PBEsol+D3 predicts that LaAlO3 [C2/c] has an average volume per atom of 14 Å^3/atom. Measurements on LaAlO3 (Pm-3m) find a volume of 11.11 Å³/atom (diffraction).